Computed values

Q: What does PBEsol give for ZrMoH (Amm2)?
A: The atomic volume is 13.0 Å³ per atom.

Q: What does SevenNet-0 (machine-learned potential) give for Cu3In2GaSe6 (P-4m2) (-0.5% biaxial strain in the (001) plane)?
A: The atomic volume is 24.4 Å³ per atom.

Task: estimate the PET-OMat-S (machine-learned potential) result for trigonal TiNbCrN<sub>3</sub> (P-3m1) (P-3m1 ordering, 0% unlike pairs).
Answer: atomic volume 9.8 Å³ per atom

Q: What does PET-OMat-S (machine-learned potential) give for SnGe2Si (Cm) (+3% uniaxial strain along [100])?
A: The atomic volume is 26.3 Å³ per atom.

Q: What does LDA give for orthorhombic ordered InP<sub>0.75</sub>Sb<sub>0.25</sub> (Amm2)?
A: The atomic volume is 27.1 Å³ per atom.

Q: What does PBEsol give for tetragonal ordered Ga<sub>0.5</sub>Al<sub>0.5</sub>As<sub>0.25</sub>Sb<sub>0.75</sub> (P-4m2)?
A: The atomic volume is 27.5 Å³ per atom.

Task: estimate the PBE result for WVO4 (Cmmm) (spins alternating (001) planes).
Answer: atomic volume 10.7 Å³ per atom

Measurements on unstrained Ti4AlN3 (P63/mmc) find a volume of 11.33 Å³/atom (diffraction).
Task: estimate the GFN1-xTB (tight binding) result for 413 MAX phase Ti<sub>4</sub>AlN<sub>3</sub> (+1.5% uniaxial deformation along [0001]).
Answer: atomic volume 10.3 Å³ per atom

Q: What does LDA give for monoclinic Pb<sub>6</sub>S<sub>3</sub>SeTe<sub>2</sub> (C2/m) (biaxial ε<sub>∥</sub> = -1%, (100) plane)?
A: The atomic volume is 27.0 Å³ per atom.

Q: What does PBEsol give for monoclinic Al<sub>3</sub>BN<sub>4</sub> (Pm)?
A: The atomic volume is 9.3 Å³ per atom.

Q: What does LDA give for zinc-blende Si<sub>0.5</sub>Ge<sub>0.5</sub>?
A: The atomic volume is 21.1 Å³ per atom.

Q: What does PET-OMat-S (machine-learned potential) give for orthorhombic Pb<sub>3</sub>SnTi<sub>2</sub>O<sub>9</sub> (Pmm2)?
A: The atomic volume is 14.6 Å³ per atom.

Measurements on AgI (P6mm) find a volume of 34.45 Å³/atom (diffraction).
Task: estimate the CHGNet 0.3.0 (machine-learned potential) result for NaCl-type AgI.
Answer: atomic volume 29.4 Å³ per atom

Task: estimate the PET-OMat-S+D3(BJ) (machine-learned potential) result for monoclinic HfSSe (P2/m) (+0.5% uniaxial deformation along [001]).
Answer: atomic volume 23.1 Å³ per atom

Experiment gives CoSi2 (Fm-3m) a volume of 12.87 Å³/atom (diffraction).
Q: What does GFN1-xTB (tight binding) give for fluorite-type CoSi2 (Fm-3m)?
A: The atomic volume is 13.7 Å³ per atom.

Q: What does PBE give for hexagonal AuPbO<sub>2</sub> (P6<sub>3</sub>/mmc)?
A: The atomic volume is 19.0 Å³ per atom.

In the lab, Mo (Im-3m) shows a volume of 15.59 Å³/atom (diffraction).
Q: What does AM05 give for Mo?
A: The atomic volume is 15.3 Å³ per atom.

Q: What does PET-OMat-S (machine-learned potential) give for Sc5YN6 (C2/m) (+2% uniaxial strain along [100])?
A: The atomic volume is 12.2 Å³ per atom.

In experiments on YAl2Si2 (P-3m1) at ambient pressure, the volume is 20.06 Å³/atom (diffraction).
Task: estimate the PBEsol result for trigonal YAl<sub>2</sub>Si<sub>2</sub> (P-3m1) (6 GPa).
Answer: atomic volume 18.4 Å³ per atom

Q: What does PBE+U give for orthorhombic Mg<sub>4</sub>Cr<sub>2</sub>O<sub>7</sub> (Cmce)?
A: The atomic volume is 10.5 Å³ per atom.

Q: What does r2SCAN give for ScIn3C3 (P-6m2)?
A: The atomic volume is 17.9 Å³ per atom.

Task: estimate the PBEsol result for SrPtSb (P-6m2).
Answer: atomic volume 26.1 Å³ per atom

Task: estimate the PET-MAD-S 1.6 (machine-learned potential) result for monoclinic Mg<sub>3</sub>Al<sub>4</sub> (C2/m) (biaxial ε<sub>∥</sub> = -1%, (001) plane).
Answer: atomic volume 18.2 Å³ per atom

Task: estimate the PBE result for cubic Cu<sub>2</sub>AuAl (F-43m).
Answer: atomic volume 14.2 Å³ per atom